Simulation summary

When VClBr₃ (Pmn2₁) is calculated with r²SCAN+rVV10, the maximum site-projected spin moment is 0.969 Bohr magnetons.

When VSnS₂Se₂ (P3̄m1) (under biaxial strain of +2% in the (0001) plane, other dimensions fixed) is calculated with HSE06+D3(BJ), the maximum site-projected spin moment is 1.319 Bohr magnetons, the energy relative to the unstrained structure is 8.265 meV/atom and the half-trace of the in-plane stress tensor (compression negative) is 3.066 GPa.

When InMnGaF6 (P312) (+1.5% biaxial strain in the (0001) plane) is calculated with AM05, the maximum site-projected spin moment is 4.613 Bohr magnetons, the energy relative to the unstrained structure is 2.198 meV/atom and the half-trace of the in-plane stress tensor (compression negative) is 1.375 GPa.

When MoVTe4 (P-6m2) (-1.5% uniaxial strain along [1-100]) is calculated with HSE06, the maximum site-projected spin moment is 1.441 Bohr magnetons.

When Rb4RhO4 (C2/m) is calculated with r²SCAN, the maximum site-projected spin moment is 1.470 Bohr magnetons.

When MnCr2S4 (P-1) is calculated with HSE06, the maximum site-projected spin moment is 4.299 Bohr magnetons. In experiments on MnCr2S4 (Fd-3m), the ordered moment is 4.7 μB (powder, for Mn, 4.2 K, neutron diffraction).

When TaIrCoAl (R3m) (ε_biax = -2% in the (110) plane) is calculated with LDA, the maximum site-projected spin moment is 1.078 Bohr magnetons.

When wolframite-type NiMoO4 (P2/c) (+1% biaxial strain in the (010) plane) is calculated with r²SCAN+rVV10 (remark: not the ground state), the maximum site-projected spin moment is 1.675 Bohr magnetons. In experiments on unstrained NiMoO4 (C2/m), the ordered moment is 1.62 μB (for Ni, 1.5 K, neutron powder diffraction).